In experiments on Ni2MnIn (Fm-3m), the volume is 13.96 Å³/atom (diffraction). L21 Ni₂MnIn was studied in PBE, where its mean atomic volume equals 13.9 A^3/atom.

Within r2SCAN, Pd₆CuAl intermetallic (space group No. 123) is found to have a mean atomic volume of 14.3 A^3/atom.

Within r²SCAN+rVV10, Hg₃O₂(TeO₃) (space group No. 156) is found to have a mean atomic volume of 16.4 A^3/atom.

NiTlBi₃ intermetallic (space group No. 194) was studied in r2SCAN, where its mean atomic volume equals 27.6 A^3/atom.

In experiments on MnF3 (C2/c), the volume is 12.55 Å³/atom (diffraction). Within r²SCAN+U, manganese(III) fluoride (MnF₃) (space group No. 15) is found to have a mean atomic volume of 12.7 A^3/atom.

SrCuSi₂O₆ (space group No. 2) was studied in r2SCAN, where its mean atomic volume equals 13.5 A^3/atom.

Experimentally, TaS2 (P63/mmc) has a volume of 19.18 Å³/atom (diffraction). Within r²SCAN+rVV10, 2H-tantalum disulfide (treated as non-magnetic) is found to have a mean atomic volume of 19.4 A^3/atom.

Within r²SCANh, Cs2TiO2S (space group Cmcm) is found to have a mean atomic volume of 23.1 A^3/atom.

Li3Hf4As5 (space group P-3m1) was studied in r2SCAN, where its mean atomic volume equals 17.4 A^3/atom.

Within r²SCAN+U, NiMnCr2O6 (space group R3) is found to have a mean atomic volume of 9.6 A^3/atom.

Within r²SCAN+D4, N₂S₅O₇ (space group No. 1) (treated as non-magnetic) is found to have a mean atomic volume of 16.8 A^3/atom.

Within r2SCAN, FeO(SO₄) (space group No. 85) is found to have a mean atomic volume of 10.8 A^3/atom.

Within r²SCAN+rVV10, Tl5YS4 (space group R3m) is found to have a mean atomic volume of 28.3 A^3/atom.

Within r2SCAN, MnCo₃ intermetallic (space group No. 221) is found to have a mean atomic volume of 11.7 A^3/atom.

protactinium ruthenium boride (PaRu₃B₂) (space group No. 191) was studied in r2SCAN, where its mean atomic volume equals 13.0 A^3/atom.

manganese chromium fluoride (Mn₃CrF₁₀) (space group No. 2) was studied in PBE, where its mean atomic volume equals 13.7 A^3/atom.